Computed values

Crystal & Case & Functional & Mean atomic volume [Å3/atom] & measured \\
\hline
beta-quartz silica & +2% equibiaxial strain in (11-20) & DFT-LDA & 14 & unstrained SiO2 (P6222): volume 13.23 Å³/atom (diffraction) \\